DFT results

## SnSi5C6 in P3m1, no. 156
PET-OMat-S (machine-learned potential) results
C44: 136.2 GPa

## fluorite-type PtGa2 in Fm-3m, -0.8% biaxial strain in the (001) plane
SevenNet-0 (machine-learned potential) results
remark: without LO-TO splitting
top zone-centre optical mode: 140 cm⁻¹

## rock-salt zirconium mononitride, -1% biaxial strain in the (001) plane
DFT (LDA) results
density of electronic states g(E) within roughly 0.2 eV on either side of the Fermi level: 0.314 states/eV per atom
Fermi-surface average of vF: 10.63 10⁵ m/s
elastic strain energy: 5.533 meV atom⁻¹
mean biaxial stress (tension positive): -7.872 GPa

## Nb2SiN in P4/mmm, no. 123
DFT-PBEsol results
remark: without LO-TO splitting
top zone-centre optical mode: 516 cm⁻¹

## TaNb4N5 in Cm, -1.5% biaxial strain in the (001) plane
DFT-PBEsol results
cell volume per atom: 10.4 Å³/atom

## elemental gallium-I
DFT-PBE results
cell length a: 4.627 angstrom
cell parameter along the b axis: 7.759 angstrom
c: 4.576 angstrom
crystal density: 5.639 g/cm3
average nearest-neighbour interatomic distance: 2.541 angstrom
minimum first-shell coordination distance d_min of Ga: 2.541 angstrom
lab value: a = 4.52 Å (A11, 293 K, on the paper's own axes), density 5.904 g/cm³ (orthorhombic)

## iron cobalt nickel boride FeCo2NiB4 in Pm, no. 6
DFT-r2SCAN results
remark: doubtful
density of electronic states g(E) within roughly 0.2 eV on either side of the Fermi level: 0.200 states/eV per atom

## HfCrSb2 in P-3m1, +1% biaxial strain in the (0001) plane
DFT-PBEsol results
strain along the (0001) plane normal: -1.326 %

## 2H-CuGaO2 in P63/mmc
PET-OMat-S (machine-learned potential) results
wavenumber of the lowest-lying optical phonon at the Brillouin zone centre (negative if imaginary): 44.70 cm⁻¹

## CPb2O6 in C2, no. 5
HSE06@PBE results
computed minimum vertical band gap: 1.506 eV

## Ge5Si9 in R3m, no. 160, -1.5% uniaxial strain along [0001]
DFT-PBE results
cell length a: 3.941 angstrom
c: 66.39 angstrom
crystal density: 3.436 g/cm3
average nearest-neighbour interatomic distance: 2.382 angstrom
minimum first-shell coordination distance d_min of Si: 2.345 angstrom
distance from silicon to the furthest atom in its first coordination sphere: 2.410 angstrom

## spinel ZnGa2O4 in Fd-3m
HSE06@PBE results
computed minimum vertical band gap: 4.452 eV

## ordered Ge1.5Si1.5N4 in R-3m, no. 166, +2.4% uniaxial strain along [1-100]
DFT-PBEsol results
cell volume per atom: 9.3 Å³/atom

## lanthanum yttrium scandium oxide La2YScO6 in P3m1, no. 156
DFT-PBE results
directionally averaged hole effective mass (harmonic mean): 2.872 mₑ

## GeBi2Sb2Se7 in P3m1, +1% biaxial strain in the (0001) plane, other dimensions held
rVV10 results
elastic strain energy: 1.899 meV atom⁻¹
mean biaxial stress (tension positive): 1.058 GPa

## alpha-Sn in Fd-3m
WC results
density of electronic states g(E) within roughly 0.2 eV on either side of the Fermi level: 0.069 states/eV per atom
modulus of rigidity (Hill average): 21.79 GPa
Hill-averaged Young's modulus: 55.78 GPa
C11: 62.58 GPa
C12: 31.98 GPa
C44: 27.62 GPa
lab value: C11 69.1 GPa (α (diamond cubic)), C12 29.3 GPa (gray tin, 300 K), C44 36.2 GPa (inelastic neutron scattering); Sn (I41/amd): shear modulus 20.8 GPa (polycrystal, rolled), Young's modulus 45 GPa (293 K)

## iron cobalt boride FeCoB in Fmmm, no. 69, +4.5% shear strain between [010] and [100]
DFT-PBEsol results
computed electronic band gap: 0.00 eV

## ReSSe in P-3m1, no. 164, on the lattice of WSSe
PBE+D3(BJ) results
average nearest-neighbour interatomic distance: 2.437 angstrom
average distance from the Re site to its 6 nearest neighbors: 2.473 angstrom

## ZrSi2C3 in I-4m2, no. 119
DFT-r2SCAN results
formation enthalpy: -0.13 eV per atom

## intermetallic NiCuAl in Pmmm, no. 47
MACE-MPA-0 (machine-learned potential) results
remark: without LO-TO splitting
top zone-centre optical mode: 368 cm⁻¹

## wurtzite aluminium antimonide, -1.5% biaxial strain in the (0001) plane
HSE06@PBE results
computed electronic band gap: 1.55 eV
lab value: unstrained AlSb (F-43m): band gap 1.6 eV

## W2Se3Te in P-3m1
vdW-DF-C09 results
remark: doubtful: it includes the strain energy of another functional's geometry
ΔE relative to the P3m1 ordered structure (6% unlike pairs): 1.314 meV atom⁻¹

## Ag3Ni3Sn2 in Pmm2
PET-OMat-S (machine-learned potential) results
cell volume per atom: 16.0 Å³/atom

## copper manganese gallium telluride Cu2MnGaTe4 in I-4, no. 82, -0.8% biaxial strain in the (001) plane
DFT-PBEsol results
computed electronic band gap: 0.00 eV

## calcium tantalum palladium phosphide CaTaPd4P4 in C2/m, no. 12
revTPSS results
density of electronic states g(E) within roughly 0.2 eV on either side of the Fermi level: 0.236 states/eV per atom

## zinc-blende boron monophosphide
DFT (LDA) results
computed minimum vertical band gap: 3.442 eV
lab value: BP (F-43m): smallest direct gap 4.25 eV (film, photo- and electroreflectance)

## silicon dioxide in C2221, no. 20, -4.5% biaxial strain in the (100) plane, other dimensions held
DFT-PBEsol results
average electron effective mass: 0.53 mₑ
lab value: SiO2 (amorphous): electron mass 0.5 m_e (film, tunnelling effective mass, thermally grown thin oxide, Fowler-Nordheim tunnelling)

## lead gallium telluride Pb2Ga2Te5 in P-3m1, no. 164, -3% biaxial strain in the (11-20) plane, other dimensions held
DFT (LDA) results
density of electronic states g(E) within roughly 0.2 eV on either side of the Fermi level: 0.391 states/eV per atom

## SbB5P6 in Amm2, no. 38
optB88-vdW results
density of electronic states g(E) within roughly 0.4 eV on either side of the Fermi level: 0.285 states/eV per atom

## MnBi2Se4, sheet
DFT (LDA) results
largest single-site spin moment (m_max): 4.082 μB

## LaTiTaNbO8 in P2, no. 3
DFT-HSE06 results
largest single-site spin moment (m_max): 0.896 μB

## intermetallic TiCo in Pm-3m, no. 221, at 8 GPa
RPBE results
Fermi-surface average of vF: 3.542 10⁵ m/s